Simulation summary

Formula & Space group & System & Functional & Calculated smallest direct gap [eV] & experimental value \\
\hline
orthorhombic MgO$_2$ & Cmcm & - & HSE & 5.018 & MgO2 (Pa-3): optical gap 4.41 eV (nanostructure, UV-Vis absorption) \\
tetragonal MgO$_4$Zn$_3$ & P-4m2 & biaxial ε$_∥$ = +2%, (001) plane & vdW-DF2 & 1.139 & Mg0.25Zn0.75O (alloy, wurtzite, P63mc): band gap 3.8 eV (film, 300 K, optical absorption) \\